{"formula": "brucite-type H2NiO2", "xc": "PW91", "magnetization M [μB per atom]": 0.40}
{"formula": "Cu3Al4", "sg": "C2/m", "case": "(100) slab, film 17.4 angstroms in thickness", "xc": "EAM (force field)", "surface energy γ [J/m2]": 1.21}
{"formula": "ordered Hf0.5Zr0.5C", "sg": "P4/mmm", "case": "neutral vacancy on the Hf sublattice, 32-atom host supercell, chemical potentials taken from the elemental phases", "xc": "MACE-MPA-0 (machine-learned potential)", "formation enthalpy [eV]": 8.18}
{"formula": "Y2Sc4AlGaN8", "sg": "P1", "xc": "r2SCAN meta-GGA", "theoretical density [g/cm³]": 4.988, "⟨d_NN⟩ [Å]": 2.145, "cell parameter a [Å]": 5.502, "cell length b [Å]": 6.359, "length of lattice vector c [Å]": 6.515, "Al–neighbour distance averaged over the 5 closest atoms [Å]": 2.107}
{"formula": "BaMg2P2", "sg": "P-3m1", "case": "(11-20) surface, 11.0 Å film", "xc": "PBE0@PBE", "calculated electronic band gap [eV]": 2.57}
{"formula": "Sr2MoRuO6", "sg": "I4/m", "case": "(100) slab, film 11.2 angstroms in thickness", "xc": "MACE-MPA-0 (machine-learned potential)", "surface energy γ [J/m2]": 1.05}
{"formula": "B20 PtAl", "sg": "P213", "case": "Ga substituting for Al, 25% Ga", "xc": "optB86b-vdW", "remark": "doubtful", "density of electronic states g(E) within roughly 0.4 eV on either side of the Fermi level [states/eV per atom]": 0.194}
{"formula": "wurtzite gallium(III) nitride", "sg": "P6_3mc", "experiment": "volume 11.52 Å³/atom (diffraction)", "xc": "PET-OMAD-S+D3(BJ) (machine-learned potential)", "mean atomic volume [Å³ per atom]": 11.2}
{"formula": "vanadium disulfide", "sg": "R-3m", "case": "freestanding sheet, 3L", "xc": "r2SCAN meta-GGA", "density of electronic states g(E) within roughly 0.2 eV on either side of the Fermi level [states/eV per atom]": 0.694}
{"formula": "cubic strontium stannate", "sg": "Pm-3m", "case": "substitutional Ni on the Sn site, 1-in-8 replacement", "xc": "DFT (PBE)", "cell parameter a [Å]": 4.074, "mean dopant–neighbour distance over the 6 closest atoms [Å]": 1.948, "change in average atomic volume [%]": -2.458}
{"formula": "ordered Ga0.2Al0.8N", "sg": "R3m", "case": "substitutional Sn on the Ga site, 1-in-4 replacement", "xc": "DFT (PBE)", "remark": "doubtful: it includes the strain energy of another functional's geometry", "energy of substitution [eV]": 3.85}
{"formula": "β-silicon nitride", "case": "(0001) slab, film 5.8 angstroms in thickness", "experiment": "Si3N4 (amorphous): electron affinity 2.1 eV", "xc": "DFT-LDA", "CBM depth below vacuum [eV]": 4.17}
{"formula": "Zr2Ag", "sg": "I4/mmm", "case": "(001) surface, 11.9 Å film", "xc": "EAM (force field)", "surface energy γ [J/m2]": 1.96}
{"formula": "HfSSe", "sg": "C2/m", "case": "freestanding sheet, 1-layer", "xc": "PET-OMAD-S+D3(BJ) (machine-learned potential)", "cleavage energy E_cl [J/m2]": 0.67}
{"formula": "nickel monoxide", "sg": "R-3m", "case": "substitutional N on the O site, 1-in-14 replacement", "xc": "DFT (PBEsol)", "total spin magnetic moment of the cell [μB]": 0.930, "maximum spin magnetic moment on a single atom [μB]": 1.236}
{"formula": "m-hafnium dioxide", "case": "(001) slab, film 7.9 angstroms in thickness", "xc": "r2SCAN meta-GGA", "remark": "doubtful: it includes the strain energy of another functional's geometry", "surface energy γ [J/m2]": 1.62}
{"formula": "Sn3SeTe2", "sg": "C2/m", "case": "(010) slab, film 6.6 angstroms in thickness", "xc": "r2SCAN meta-GGA", "surface energy γ [J/m2]": 0.46}
{"formula": "Ge2CrWTe6", "case": "freestanding sheet", "xc": "DFT (PBEsol)", "E_vac − E_F [eV]": 4.56}
{"formula": "ordered CdSe0.2Te0.8", "sg": "Cm", "xc": "DFT (PBEsol)", "cell parameter a [Å]": 7.868, "cell length b [Å]": 4.543, "length of lattice vector c [Å]": 18.70}
{"formula": "ordered Ta0.5Nb0.5P", "sg": "P-6m2", "xc": "PET-OMat-S (machine-learned potential)", "mean atomic volume [Å³ per atom]": 19.5}
{"formula": "NbWSe4", "sg": "C2/m", "case": "freestanding sheet, 1-layer", "xc": "PBE+D3(BJ)", "density of electronic states g(E) within roughly 0.2 eV on either side of the Fermi level [states/eV per atom]": 0.598}
{"formula": "SiGeN2O", "sg": "P2_1", "xc": "MACE-MPA-0+D3(BJ) (machine-learned potential)", "polycrystalline shear modulus in the Voigt-Reuss-Hill approximation [GPa]": 69.01, "polycrystalline Young's modulus (Hill) [GPa]": 163.9, "ΔE_mix vs. Cmc21 Si2N2O and Cmc21 Ge2N2O [meV per atom]": 2.088}
{"formula": "Ga8GeAs7", "sg": "Fmm2", "case": "close pair", "xc": "SevenNet-0 (machine-learned potential)", "defect–defect interaction energy (negative if attractive) [eV]": 0.014}
{"formula": "ordered Sc0.5In0.25Al0.25N", "sg": "R-3m", "xc": "PBE0", "calculated lowest direct bandgap [eV]": 4.133}
{"formula": "AuCu4Al5", "sg": "Cm", "case": "(010) slab, film 4.1 angstroms in thickness", "xc": "PET-OMat-S (machine-learned potential)", "surface energy γ [J/m2]": 1.10}
{"formula": "zircon-type YAsO4", "sg": "I41/amd", "xc": "DFT-LDA", "calculated electronic band gap [eV]": 3.61}
{"formula": "In6AlBN2P6", "sg": "Imm2", "xc": "DFT (PBE)", "highest phonon frequency at q = 0 for the cell used in the calculation [1/cm]": 606.1, "ΔE_mix vs. Amm2 In3AlNP3 and Amm2 In3BNP3 [meV per atom]": 2.746}
{"formula": "ordered In0.5Ga0.5N", "sg": "P3m1", "case": "(11-20) slab, film 8.4 angstroms in thickness", "xc": "HSE06@PBE", "VBM depth below vacuum [eV]": 6.13}
{"formula": "Hf3NbTi4Si8", "sg": "Pmm2", "xc": "AM05", "density of electronic states g(E) within roughly 0.4 eV on either side of the Fermi level [states/eV per atom]": 0.574}
{"formula": "Mg2ZnO3", "sg": "P-3m1", "case": "substitutional Cu on the Mg site (site 3 of 3), 1-in-16 replacement", "xc": "r2SCAN meta-GGA", "cell parameter a [Å]": 2.990, "length of lattice vector c [Å]": 14.63, "mean dopant–neighbour distance over the 6 closest atoms [Å]": 2.122, "change in average atomic volume [%]": 0.029}
{"formula": "ordered Hf0.25Zr0.5Ti0.25N", "sg": "Pmm2", "xc": "DFT (PBE)", "density of electronic states g(E) within roughly 0.4 eV on either side of the Fermi level [states/eV per atom]": 0.375}
{"formula": "titanium diantimonide", "case": "(101) surface slab, ≈11 Å thick, Sb → Pb substitution at the outermost Sb sites", "xc": "DFT (PBE)", "E_vac − E_F [eV]": 3.68}